| Formula | Symmetry | Case | Functional | Remark | Result | experiment |
|---|---|---|---|---|---|---|
| Th₃Sb₄ (thorium antimonide) | I4̄3d | temperature: 600, bands: hse06, carriers: holes, doping: 19 | strained cells' levels (r²SCAN, without spin-orbit coupling) | - | holes' deformation potential 2.4 eV | - |
| hexagonal Dy₂O₃ | - | - | DFT-r2SCAN | - | electronic permittivity by r2SCAN 4.16 | Dy2O3 (Ia-3): electronic permittivity = 3.42 (optical region, evaporated thin film) |
| Na-Tl-Bi compound NaTlBi₄ | Pmmm | - | r²SCAN+rVV10 | - | net magnetic moment 0.00 μB/atom | - |
| BeGe₄Te₅(112̄0) surface | P3m1 | - | r²SCAN+rVV10 | - | surface energy 0.48 J/m2 | - |
| NaCaBiN₂ (sodium calcium bismuth nitride) | Pmmm | - | DFT-r2SCAN | the magnetic order is undecided | largest atomic moment 0.08 μB; magnetisation 0.05 T; size of the spin polarisation at Fermi level 66 % | - |
| Sr2AgO3 | Immm | - | DFT-r2SCAN | - | volume 15.7 Å³/atom | - |
| RbPbF₃ (rubidium lead fluoride) | R3c | - | DFT-r2SCAN | - | bulk modulus 30 GPa | - |
| Mg₈S₁₃Se₂ | R3 | - | DFT-HSE06 | - | volume 19.8 Å³/atom | - |
| MgBeSiO4 | Pnma | (210) surface | DFT-r2SCAN | - | surface energy 0.92 J/m2 | - |
| Sc-Hf-Au compound ScHfAu₄ | P4/mmm | spin-orbit: if heavy | the Boltzmann equation for a metal (r²SCAN, scaled by Ziman's formula, with PBEsol's spin-orbit correction) | - | phonon-limited resistivity at 77 K by Ziman's formula in r2SCAN, with any correction for spin-orbit coupling 3.97 μΩ cm | - |
| Zn-Al compound ZnAl₅ | P6₃/mmc | - | r²SCAN, for the best-conducting or the mean polarisation | - | energy of the lowest plasmon for the best-conducting or the mean polarisation 15.81 eV | - |
| MgZn₂O₃ (magnesium zinc oxide) | P3m1 | temperature: 300 | Boltzmann equation in PET-MAD, on a structure that the potential relaxed and DFT didn't | - | share of the lattice thermal conductivity that is tunnelling between modes at 300 K by the Boltzmann equation in a learned potential 0.81 %; share of the heat-carrying phonons' scattering that is by four-phonon collisions at 300 K by the Boltzmann equation in a learned potential 8.1 %; free path beyond which half of the heat is carried at 300 K by the Boltzmann equation in a learned potential 71.4 nm; lattice thermal conductivity along a at 300 K by the Boltzmann equation in a learned potential 38.95 W/(m K); lattice thermal conductivity along b at 300 K by the Boltzmann equation in a learned potential 38.95 W/(m K); lattice thermal conductivity along c at 300 K by the Boltzmann equation in a learned potential 19.04 W/(m K) | - |
| CuHgKSiTe₄ | P3₁ | - | DFT-r2SCAN | - | shear modulus 16 GPa; Young's modulus 41 GPa | - |
| LiTaN₂ (lithium tantalum nitride) | R3̄m | - | r²SCAN+rVV10 | - | formation energy -1.28 eV/atom | - |
| ScW₄C₅ (scandium tungsten carbide) | P6₃/mmc | (101̄1)-oriented surface | DFT-r2SCAN | - | surface energy 3.41 J/m2 | - |
| Be₂PdO₃ (beryllium palladium oxide) | P4₂/mmc | temperature: 300, mass of: Pd, mass: 65.4 | Boltzmann equation in r²SCAN, with Pd's mass set to 65.4 | - | share of the lattice thermal conductivity that is tunnelling between modes at 300 K by the Boltzmann equation in r2SCAN, with one element's mass changed 0.57 %; share of the heat-carrying phonons' scattering that is by four-phonon collisions at 300 K by the Boltzmann equation in r2SCAN, with one element's mass changed 3.3 %; free path beyond which half of the heat is carried at 300 K by the Boltzmann equation in r2SCAN, with one element's mass changed 60.9 nm; lattice thermal conductivity along a at 300 K by the Boltzmann equation in r2SCAN, with one element's mass changed 112.76 W/(m K); lattice thermal conductivity along b at 300 K by the Boltzmann equation in r2SCAN, with one element's mass changed 112.76 W/(m K); lattice thermal conductivity along c at 300 K by the Boltzmann equation in r2SCAN, with one element's mass changed 34.12 W/(m K) | - |
| 2H-AlCuO₂ | P6₃/mmc | temperature: 300 | r²SCAN+U | - | lattice thermal conductivity in its best direction at 300 K by the Boltzmann equation in r2SCAN+U 77.17 W/(m K); mean lattice thermal conductivity with one isotope of each element at 300 K by the Boltzmann equation in r2SCAN+U 63.40 W/(m K); share of the heat-carrying phonons' scattering that is by four-phonon collisions at 300 K by the Boltzmann equation in r2SCAN+U 7.8 %; free path beyond which half of the heat is carried at 300 K by the Boltzmann equation in r2SCAN+U 70.9 nm; lattice thermal conductivity along a at 300 K by the Boltzmann equation in r2SCAN+U 54.90 W/(m K); lattice thermal conductivity along b at 300 K by the Boltzmann equation in r2SCAN+U 54.90 W/(m K) | AlCuO2 (delafossite, R-3m): thermal conductivity = 3.5 W/(m K) (298 K) |
| Tl₃TaSe₄ (thallium tantalum selenide) | I4̄3m | - | r²SCAN+rVV10 | - | net magnetic moment 0.00 μB/atom | - |
| Cu₂HgSnTe₄ (copper mercury tin telluride) | I4̄ | (114)-oriented surface | r²SCAN+rVV10 | - | surface energy 0.48 J/m2 | - |
| SmHgW₂O₈ (samarium mercury tungsten oxide) | P1̄ | - | DFT-r2SCAN | - | electronic permittivity by r2SCAN 3.90 | - |
| pyrochlore O₇Sc₂Si₂(110) surface | - | - | r²SCAN+rVV10 | - | surface energy 1.64 J/m2 | - |
| Mg-Rh-In compound MgRhIn | P4₂/mmc | - | DFT-r2SCAN | - | bulk modulus 97 GPa | - |
| LiMgPdSi (lithium magnesium palladium silicide) | F4̄3m | - | DFT-r2SCAN | - | formation energy -0.52 eV/atom | - |
| L10 FeNi | - | - | DFT-r2SCAN | - | net magnetic moment 1.76 μB/atom | FeNi (alloy, Fm-3m): saturation moment per atom = 1.64 μB (magnetic induction) |
| BSTa | P3̄m1 | - | r²SCAN with the coupling to phonons | - | Sommerfeld coefficient γ in r2SCAN 1.53 mJ/(mol K²) | - |
| hambergite (BBe₂HO₄) | - | - | DFT-r2SCAN | - | net magnetic moment 0.00 μB/atom | - |
| NbV₃O₁₀ (niobium vanadium oxide) | Pc | gap: HSE06, wavelength: 248, period: 100, width: 27, height: 150 | Meep, on r²SCAN+U with the gap of HSE06 | - | wire-grid extinction ratio at 248 nm 52.2 dB; wire-grid transmittance at 248 nm 49 % | - |
| Fe-Co-Ni compound Fe₄CoNi₂ | R3̄m | - | DFT-r2SCAN | - | volume 11.4 Å³/atom | - |
| Ag-Au-Hg compound AgAuHg | P3m1 | - | r²SCAN+rVV10 | - | volume 18.5 Å³/atom | - |
| Al₄As₃Sb | Pmn2₁ | - | r²SCAN+rVV10 | - | volume 24.2 Å³/atom | - |
| ScV2MoC3H | R3m | - | r²SCAN with the coupling to phonons | - | Sommerfeld coefficient γ in r2SCAN, with any correction for spin-orbit coupling 21.03 mJ/(mol K²) | - |
| Ba-Ca-Mg-Bi compound Ba₃CaMg₅Bi₆ | P31m | - | r²SCANh | - | net magnetic moment 0.00 μB/atom | - |